Calculated properties

| compound | space group | system | lab value | method | remark | result |
|---|---|---|---|---|---|---|
| D019 WIr3 | P63/mmc | - | a = 5.499, c = 4.394 Å (powder, time-of-flight neutron diffraction) | r2SCAN | - | a-axis length 5.510 angstrom; unit-cell edge length c 4.396 angstrom; density ρ 21.86 g/cm³; mean nearest-neighbour distance 2.712 angstrom |
| B1 Mg3 N3 | P4/mmm, No. 123 | - | B1 Mg3 N3 (hexagonal, Mg3BN3(I), low-pressure phase, P63/mmc): density = 2.39 g/cm³ | r2SCAN | - | a-axis length 3.085 angstrom; unit-cell edge length c 7.843 angstrom; density ρ 2.797 g/cm³; mean nearest-neighbour distance 1.751 angstrom; minimum first-shell coordination distance d$_{min}$ of N 1.341 angstrom; longest N–X distance (X = first-shell neighbor) 2.181 angstrom |
| Hf1 In1 Zr1 | P4/nmm, No. 129 | - | - | r2SCAN | - | a-axis length 4.210 angstrom; unit-cell edge length c 7.827 angstrom; density ρ 9.204 g/cm³; mean nearest-neighbour distance 2.993 angstrom |
| Ge1 Si2 Sn1 | P3m1, No. 156 | under 1 GPa pressure | - | r2SCAN | - | a-axis length 4.036 angstrom; unit-cell edge length c 6.732 angstrom; density ρ 4.327 g/cm³; mean nearest-neighbour distance 2.443 angstrom; minimum first-shell coordination distance d$_{min}$ of Ge 2.394 angstrom; longest Ge–X distance (X = first-shell neighbor) 2.551 angstrom |
| zincite (ZnO) | - | under uniaxial strain of -1% in the [1-100] direction | unstrained ZnO (wurtzite, P63mc): a = 3.249, c = 5.207 Å (298 K, natural zincite); unstrained ZnO (zincite, P63mc): density = 5.675 g/cm³ (at STP) | r2SCAN | - | a-axis length 3.215 angstrom; unit-cell edge length c 5.225 angstrom; density ρ 5.737 g/cm³; mean nearest-neighbour distance 1.969 angstrom; minimum first-shell coordination distance d$_{min}$ of Zn 1.969 angstrom; longest Zn–X distance (X = first-shell neighbor) 1.977 angstrom |
| GaAl2PAs2 | P3m1 | -1.2% biaxial strain in the (0001) plane | - | r2SCAN | - | a-axis length 3.916 angstrom; unit-cell edge length c 9.758 angstrom; density ρ 3.902 g/cm³; mean nearest-neighbour distance 2.399 angstrom; minimum first-shell coordination distance d$_{min}$ of P 2.373 angstrom; longest P–X distance (X = first-shell neighbor) 2.386 angstrom |
| Ag1 Pd2 Sc1 | P4/mmm, No. 123 | - | - | r2SCAN | - | a-axis length 4.135 angstrom; unit-cell edge length c 3.801 angstrom; density ρ 9.343 g/cm³; mean nearest-neighbour distance 2.808 angstrom |
| Al1 Cu4 Ta1 | F-43m, No. 216 | - | - | r2SCAN | - | a-axis length 6.795 angstrom; density ρ 9.785 g/cm³; mean nearest-neighbour distance 2.538 angstrom |
| L21 NbCo$_2$Al | - | - | a = 5.946 Å (L2_1 (Heusler)) | r2SCAN | - | a-axis length 5.935 angstrom; density ρ 7.553 g/cm³; mean nearest-neighbour distance 2.570 angstrom; minimum first-shell coordination distance d$_{min}$ of Al 2.570 angstrom; longest Al–X distance (X = first-shell neighbor) 2.570 angstrom |
| Cu1 F6 Ge1 | P-1, No. 2 | (001) plane strained biaxially by -1.5% | - | HSE06 | - | a-axis length 4.920 angstrom; unit cell dimension b 5.080 angstrom; unit-cell edge length c 5.219 angstrom; density ρ 4.226 g/cm³; mean nearest-neighbour distance 1.813 angstrom; minimum first-shell coordination distance d$_{min}$ of Cu 1.936 angstrom |
| F3 Pt1 | R-3c, No. 167 | - | - | r2SCAN | doubtful | a-axis length 5.078 angstrom; unit-cell edge length c 14.73 angstrom |
| Mg2 Pb1 Sb4 Si1 | I-4, No. 82 | (001) plane strained biaxially by -1.6% | - | r2SCAN | - | a-axis length 6.387 angstrom; unit-cell edge length c 12.86 angstrom; density ρ 4.880 g/cm³; mean nearest-neighbour distance 2.679 angstrom; minimum first-shell coordination distance d$_{min}$ of Si 2.581 angstrom; longest Si–X distance (X = first-shell neighbor) 2.581 angstrom |